Computed values

[DFT (PBEsol)] Mg5ZnO6 (space group P31m): average electron effective mass = 0.32 m0
[WC] LiCuO (space group I4/mmm), +3.38% shear strain between [110] and [001]: hole effective mass (harmonic mean over directions) = 3.136 m0
[SevenNet-0 (machine-learned potential)] orthorhombic magnesium silicon nitride: average volume per atom = 10.8 Å3/atom
[DFT (PBE)] FeCo2PtNi4 (space group P4mm): unit-cell parameter a = 3.599 Å, unit-cell parameter c = 7.205 Å, D_calc = 10.74 g/cm³, avg. NN distance r_NN = 2.508 Å
[PET-MAD-S 1.6 (machine-learned potential)] K2AuAs (space group Cmcm), +1% biaxial strain in the (001) plane: energy difference ΔE with respect to the unstrained lattice = 0.807 meV/atom, half-trace of the in-plane stress tensor (compression negative) = 0.430 GPa
[SCAN] Tl2CrMnCl6 (space group P4/mmm, tetragonal): DOS within ~0.2 eV of E_F = 0.088 states/eV per atom, spin polarization near E_F = 100 %, maximum atom-resolved spin moment = 4.538 μB
[DFT-LDA] NiSi3P4 (space group I-42m, tetragonal), uniaxial [110] strain of +4.5%: average volume per atom = 17.4 Å3/atom; vs measured: unstrained NiSi3P4 (I-42m): volume = 17.22 Å³/atom (diffraction)
[DFT-LDA] CoNi (space group P4/mmm, tetragonal), ε_biax = +1.5% in the (001) plane: DOS within ~0.2 eV of E_F = 1.223 states/eV per atom, spin polarization near E_F = -70.86 %, maximum atom-resolved spin moment = 1.599 μB; vs measured: unstrained CoNi (alloy, Fm-3m): ordered moment = 1.8 μB (for Co, neutron diffuse scattering)
[DFT (PBE)] Li2Pd3SSe8 (space group R-3m, rhombohedral): enthalpy of formation = -0.31 eV/atom
[vdW-DF-cx] TaNbO5 (space group Pm), -1.5% uniaxial strain along [001] (remark: doubtful): hole effective mass (harmonic mean over directions) = 1.937 m0
[DFT (PBEsol)] PbZrO3 (lead(II) zirconate) (space group Amm2, orthorhombic), ε_biax = +3% in the (100) plane: average volume per atom = 15.0 Å3/atom; vs measured: unstrained PbZrO3 (Amm2): volume = 14.36 Å³/atom (diffraction)
[r2SCAN meta-GGA] Cd3SeTe2 (space group P3m1): enthalpy of formation = -0.61 eV/atom
[B3PW91] Ge3Si (space group P3m1, trigonal), ε_biax = -2.25% in the (0001) plane: calculated direct band gap = 1.383 eV
[vdW-DF] MgZnO2 (space group Pmc21, orthorhombic): calculated direct band gap = 2.211 eV; vs measured: MgZnO2 (alloy, P63mc): band gap = 4.5 eV (film)
[HSE06 hybrid DFT] HfZrSnS6, sheet, +2.4% biaxial strain in its plane: VBM depth below vacuum = 7.43 eV
[WC] CaCu5-type lanthanum pentanickel (space group P6/mmm, hexagonal) (remark: doubtful: the smearing may have much effect on the result): spin polarization near E_F = -7.67 %, maximum atom-resolved spin moment = 0.176 μB